DFT results

With HSE12s, we obtain for Ni5In2 [Cccm, orthorhombic] (+3% isotropic strain within the (001) plane) a density of states within about 0.4 eV of the Fermi level of 0.481 states/eV per atom, an energy relative to the unstrained cell of 17.08 meV/atom and a mean in-plane stress, positive in tension of 6.539 GPa.

With HSE06, we obtain for KIrO2 [P-3m1, trigonal] a volume of 13.3 Å³/atom.

Calculations on SrAsP2 [P-1, triclinic] with B1WC yield a computed band gap of 1.22 eV.

With HSE06+D3, we obtain for α-KrF2 [I4/mmm] (at 1 GPa) a change in volume of -8.160 %.

Calculations on Al5N2P2Sb [R3m, rhombohedral] (at the lattice parameters of Ga5N2P2Sb) with HSE06 (remark: doubtful) yield a density of states within about 0.2 eV of the Fermi level of 0.047 states/eV per atom.

Calculations on TaPt6Sn [P4/mmm, tetragonal] (-3% isotropic strain within the (001) plane) with PBEsol yield a volume of 15.4 Å³/atom.

Calculations on PdSnSe4 [C2/m, monoclinic] (initial structure: C2/m) with rVV10 (remark: without LO-TO splitting) yield a top optical phonon of 224 cm-1.

With TM, we obtain for Fe2ZnSi [P4/mmm, tetragonal] (uniaxial strain ε = +3% along [001]) a density of states within about 0.2 eV of the Fermi level of 0.928 states/eV per atom, a mean Fermi velocity of 2.745 10⁵ m/s, a spin polarisation near the Fermi level of -69.50 %, a largest spin moment on one atom of 0.726 μB, an energy relative to the unstrained cell of 4.535 meV/atom and a uniaxial stress, positive in tension of 4.727 GPa.

With PBEsol, we obtain for Au2Ag3 [Immm, orthorhombic] (strained +3.6% in shear between [010] and [100]) a density of states within about 0.2 eV of the Fermi level of 0.242 states/eV per atom, an energy relative to the unstrained cell of 3.274 meV/atom and a shear stress of 1.752 GPa.

Calculations on CrPtGa [P3m1, trigonal] with r2SCAN+SOC yield a density of states within about 0.2 eV of the Fermi level of 0.375 states/eV per atom, a largest spin moment on one atom of 3.776 μB and a largest orbital moment on one atom, in size of 0.031 μB.

With HSE06, we obtain for InGa4PSb4 [I-4, tetragonal] a density of 5.414 g/cm³, a mean distance to the nearest neighbour of 2.545 Å, a lattice constant a of 9.593 Å, a lattice constant c of 6.078 Å and a mean distance from the Ga site to its 4 nearest neighbours of 2.597 Å.

With SCAN, we obtain for IrRuRh4Ni2Al8 [Imm2] a density of states within about 0.4 eV of the Fermi level of 0.359 states/eV per atom.

With rSCAN, we obtain for PdCo2Ge2 [P4/mbm, tetragonal] a density of states within about 0.2 eV of the Fermi level of 0.552 states/eV per atom.

Calculations on NiAgAl2 [Fm-3m] with EAM (force field) yield an elastic constant C11 of 32.23 GPa, an elastic constant C12 of 80.49 GPa and an elastic constant C44 of 25.44 GPa.

Calculations on V3B4 [Immm, orthorhombic] with optB88-vdW yield a computed band gap of 0.00 eV.

Calculations on TaMoCo2 [P21/m, monoclinic] with PBEsol yield a density of states within about 0.2 eV of the Fermi level of 1.034 states/eV per atom.

With r2SCAN+rVV10, we obtain for Mo3WTe8 [Imm2, orthorhombic] ((010) biaxial strain, ε_∥ = +1.5%, ε_⊥ = 0) a mean electron mass of 0.73 m_e.

Calculations on RuAg3Cu4 [P2/m, monoclinic] with r2SCAN yield an energy of formation of 0.29 eV/atom.

Calculations on InGeSb [R3m, rhombohedral] with PBEsol yield a bulk modulus of 33 GPa.

Calculations on Au3InSn2 [P6/mmm] with PBEsol yield a volume of 23.5 Å³/atom.

With r2SCAN, we obtain for BaCaSnAs2 [Cmc21, orthorhombic] a mean electron mass of 0.61 m_e.

With LDA, we obtain for PuZn2 [Fd-3m, cubic] a net moment of 1.77 μB/atom.

With SOGGA, we obtain for PdTaF6 [Fm-3m] a longitudinal speed of sound in a polycrystal of 3.066 km/s, a transverse speed of sound in a polycrystal of 0.545 km/s and an elastic Debye temperature of 69.24 K.

With PET-MAD-S 1.6 (machine-learned potential), we obtain for Sc2BiSe [R3m, rhombohedral] a shear modulus (Hill average) of 37.58 GPa, a Young's modulus (Hill average) of 95.10 GPa, an elastic constant C11 of 107.1 GPa, an elastic constant C12 of 33.21 GPa, an elastic constant C13 of 53.69 GPa and an elastic constant C33 of 119.2 GPa.

Calculations on AlP [P63/mmc, hexagonal] with WC yield a density of states within about 0.2 eV of the Fermi level of 0.166 states/eV per atom and a mean Fermi velocity of 4.408 10⁵ m/s.

Calculations on V4GaGeC2 [P-6m2, hexagonal] with RPA@r2SCAN yield an energy of formation of -0.54 eV/atom.

Calculations on C16H11ClO [P1, triclinic] (+1% isotropic strain within the (001) plane) with rVV10 yield a volume of 10.0 Å³/atom. As measured, unstrained C16H11ClO (P1) has a volume of 10.22 Å³/atom (100 K, diffraction).

With HSE06, we obtain for Sn4Se5 [I4/m, tetragonal] (strained +4.5% in shear between [100] and [001]) a computed band gap of 0.00 eV.

With optB88-vdW, we obtain for Au5Zn [P-62m, hexagonal] (-1.5% strain along [0001], no Poisson relaxation) a density of states within about 0.2 eV of the Fermi level of 0.273 states/eV per atom.

Calculations on LiSeO2F [P21/m, monoclinic] with SevenNet-0 (machine-learned potential) (remark: doubtful: it relaxed to a cell whose proportions differ from the given one's by over 8%) yield a shear modulus (Hill average) of 5.09 GPa, a Young's modulus (Hill average) of 12.96 GPa, a Poisson's ratio (Hill average) of 0.273, a longitudinal speed of sound in a polycrystal of 2.338 km/s, a transverse speed of sound in a polycrystal of 1.307 km/s and an elastic Debye temperature of 174.7 K.

With PET-OMat-S+D3(BJ) (machine-learned potential), we obtain for HfO2 [Pca21] (-1.5% uniaxial strain along [001]) an energy relative to the unstrained cell of 2.627 meV/atom and a uniaxial stress, positive in tension of -5.037 GPa.

With PBEsol, we obtain for LiMgLa2Co2Si4 [C222] (remark: doubtful) a density of states within about 0.2 eV of the Fermi level of 0.730 states/eV per atom and a spin polarisation near the Fermi level of -18.46 %.